At the DFT (LDA) level, ferroelectric orthorhombic zirconia shows a theoretical band gap of 3.73 eV. Experiment gives ZrO2 (phase not stated) a band gap of 5.8 eV.
According to revPBE, a film with its surfaces parallel to the (010) planes of zirconium ruthenium tungsten silicide Zr3RuW2Si3 (about 12 Å thick ({10-10} on the underlying hexagonal axes), with Pt for the outermost Si) has a work function of 3.56 eV.
At the DFT-PBE level, the (11-20) face of CuFeOSe (space group P3m1) (3.5 Å film) (remark: not the ground state) shows a density of states within about 0.2 eV of the Fermi level of 0.959 states/eV per atom, a spin polarisation near the Fermi level of -15.17 % and a largest spin moment on one atom of 2.857 μB.
According to PET-MAD-S 1.6 (machine-learned potential), Zn3PbSn2As2P4 (space group I212121) has a volume of 23.9 Å³ per atom.
According to DFT-PBEsol, the (110) surface of PtPdAuIn (space group Pmm2) (9.5 Å film) has a work function of 4.95 eV.
According to MACE-MPA-0+D3(BJ) (machine-learned potential), rhombohedral arsenic has a volume of 21.7 Å³ per atom. As measured, As (R-3m) has a volume of 21.52 Å³/atom (299 K, diffraction).
According to DFT-PBE, the (10-10) face of wurtzite cadmium telluride (12.1 Å film) has an ionization potential of 5.31 eV. As measured, CdTe (F-43m) has an ionisation energy of 5.9 eV (photoemission threshold).
According to DFT-PBE, SnGe2 (space group C2/m) has a density of 5.244 g/cm³, a mean distance to the nearest neighbour of 2.558 Å, a lattice constant a of 14.17 Å, a lattice constant b of 4.287 Å, a lattice constant c of 6.082 Å and a β of the conventional cell of 115.2 °.
According to DFT-PBEsol, the (11-20) face of Pb2SnS2Te (space group P3m1) (4.3 Å film) has an electron affinity of 3.25 eV.
According to WC, Ag substituting for Sr in rock-salt SrO (space group Fm-3m) (12.5% Ag) (remark: doubtful) has a theoretical widest gap near the Fermi level of 2.617 eV. In experiments on undoped SrO (Fm-3m), the band gap is 6.0 eV.
According to PET-OMat-S (machine-learned potential), MgZnSnGeN4 (space group P1) has a shear modulus (Hill average) of 74.11 GPa, a Young's modulus (Hill average) of 187.7 GPa, a highest zone-centre vibration of the computed cell of 687.0 cm⁻¹, an energy of mixing from Zn2SnGeN4 and Mg2SnGeN4 in the Pc structure of -0.657 meV/atom, a Poisson's ratio (Hill average) of 0.267 and a longitudinal speed of sound in a polycrystal of 6.583 km/s.
According to SevenNet-0 (machine-learned potential), RuNiGeSi (space group P21) has a formation energy of -0.46 eV per atom.
According to rSCAN, B6AsP2Sb3 (space group P31m) has a formation energy of 0.13 eV per atom.
At the DFT (LDA) level, a 2D sheet of Bi2Sb4Te9 (space group C2/m) (2 layers) shows a theoretical band gap of 0.42 eV.
At the DFT-PBE level, Y2Zr2O7 (space group Fd-3m) shows a formation energy of -3.48 eV per atom. In the lab, Y2Zr2O7 (Fm-3m) shows a formation enthalpy of -985.18 kcal/mol, or -3.8838 eV/atom (298 K).
According to DFT (LDA), the As_Ga× defect (site 3 of 5) in indium gallium arsenide In2Ga5As7 (space group P1) (28-atom cell) (remark: doubtful) has a net spin moment of the cell of 0.000 μB.
At the SCAN level, intermetallic Ti2Pd3 (space group Cmcm) shows a density of states within about 0.4 eV of the Fermi level of 0.711 states/eV per atom.
According to DFT (LDA), a film with its surfaces parallel to the (10-10) planes of zinc oxide (about 11 Å thick) has an ionization potential of 6.26 eV.
At the PBE+D3(BJ) level, Hf2Se3S (space group Cm) shows a formation energy of -1.43 eV per atom.
According to PET-MAD-S 1.6+D3(BJ) (machine-learned potential), KO4Cl (space group Pnma) has a volume of 14.5 Å³ per atom. Experiment gives it a volume of 14.80 Å³/atom (120 K, diffraction).
At the PBE+D3(BJ) level, MoVS3Se (space group P3m1) shows a density of states within about 0.4 eV of the Fermi level of 0.332 states/eV per atom, a spin polarisation near the Fermi level of -24.00 % and a largest spin moment on one atom of 0.683 μB.
According to DFT-r2SCAN, the (010) surface of FeB-type YNi (space group Pnma) (6.1 Å film) has a density of states within about 0.2 eV of the Fermi level of 0.612 states/eV per atom.
According to DFT-PBEsol, the (11-20) face of Hg2SeTe (space group R3m) (6.7 Å film) has a mean distance to the nearest neighbour of 2.660 Å, a distance between the film's outermost nuclei of 5.019 Å and a shortest distance between two atoms of 2.597 Å.
According to DFT-HSE06, the (111) face of dibarium silicide (space group Fm-3m) (9.3 Å film) has a theoretical band gap of 0.53 eV.
According to DFT-r2SCAN, Ga2AsSb (space group Pmc21) has a theoretical band gap of 0.30 eV. As measured, GaAs0.5Sb0.5 (alloy, F-43m) has a band gap of 0.81 eV.
According to DFT-r2SCAN, wurtzite AlP (space group P63mc) has a volume of 20.5 Å³ per atom.
According to RPBE, the (0001) face of hexagonal niobium disilicide (13.2 Å film) (remark: doubtful: it includes the strain energy of another functional's geometry) has a surface energy of 2.11 J/m².
According to DFT-PBEsol, Cu3TaTe3Se (space group R3m) has a bulk modulus of 38 GPa.
At the MACE-MPA-0 (machine-learned potential) level, the (11-20) face of magnesium zinc selenide MgZnSe2 (space group P3m1) (10.4 Å film) shows a surface energy of 0.36 J/m².
According to DFT-r2SCAN, the Vac_P× defect in TaNbAsP (space group Imm2) (36-atom cell, from the pure elements) has a formation energy of 4.67 eV.
At the DFT-r2SCAN level, the (110) face of intermetallic Pt2CdZn (space group P4/mmm) (4.1 Å film) shows a density of states within about 0.2 eV of the Fermi level of 0.346 states/eV per atom.
According to PW91, a neutral Si-on-C antisite (site 5 of 6) in SnSi5C6 (space group P3m1) (48-atom cell) has a theoretical widest gap near the Fermi level of 0.275 eV and a theoretical gap between filled and empty levels of 0.275 eV.